{"formula": "orthorhombic In₈Al₂AsPSb₈", "sg": "C222", "xc": "GAM", "remark": "doubtful: it includes the strain energy of another functional's geometry", "formation energy [eV/atom]": 0.07}
{"formula": "Au2ZnGa3", "sg": "Pn-3m", "xc": "r²SCAN", "formation energy [eV/atom]": -0.22}
{"formula": "tetragonal MgPd₅Al₂", "sg": "I4/mmm", "xc": "PBEsol", "formation energy [eV/atom]": -0.79}
{"formula": "tetragonal UFe₄C₄", "sg": "I4/m", "xc": "optB88-vdW", "remark": "doubtful: it includes the strain energy of another functional's geometry", "formation energy [eV/atom]": -0.07}
{"formula": "Pt3Pd4Sn", "sg": "C2/m", "xc": "optPBE-vdW", "remark": "doubtful: it includes the strain energy of another functional's geometry", "formation energy [eV/atom]": -0.20}
{"formula": "monoclinic PbZnSe₂", "sg": "C2/m", "xc": "LDA", "remark": "doubtful: it includes the strain energy of another functional's geometry", "formation energy [eV/atom]": -0.40}
{"formula": "orthorhombic Cs₂PtBi₂", "sg": "Cmcm", "xc": "HSE06", "remark": "doubtful: it includes the strain energy of another functional's geometry", "formation energy [eV/atom]": -0.48}
{"formula": "trigonal NaPdAu₃C₆N₆", "sg": "P312", "xc": "vdW-DF2", "remark": "doubtful: it includes the strain energy of another functional's geometry", "formation energy [eV/atom]": 0.12}
{"formula": "cubic NiP2", "sg": "Pa-3", "observed": "NiP2 (C2/c): formation enthalpy -129 kJ/mol (powder, thermochemical tables)", "xc": "PBEsol", "formation energy [eV/atom]": -0.48}
{"formula": "tetragonal V₄Mn", "sg": "I4/m", "xc": "HSE06", "formation energy [eV/atom]": 0.16}
{"formula": "tetragonal Ag₄Bi₃SbO₄S₄", "sg": "I4mm", "xc": "r²SCAN", "formation energy [eV/atom]": -0.70}
{"formula": "Hg4Se3Te", "sg": "R3m", "xc": "r²SCAN", "formation energy [eV/atom]": -0.22}
{"formula": "hexagonal VAu₂", "sg": "P6/mmm", "xc": "MACE-MPA-0 (machine-learned potential)", "remark": "not the ground state", "formation energy [eV/atom]": 0.18}
{"formula": "rhombohedral PbIn₂SnO₆", "sg": "R3̄", "xc": "SevenNet-0 (machine-learned potential)", "formation energy [eV/atom]": -1.50}
{"formula": "AlZr5C6", "sg": "C2/m", "xc": "PBEsol", "formation energy [eV/atom]": -0.59}
{"formula": "rhombohedral B₅AlN₄P₂", "sg": "R3", "xc": "SCAN", "remark": "doubtful: it includes the strain energy of another functional's geometry", "formation energy [eV/atom]": -0.70}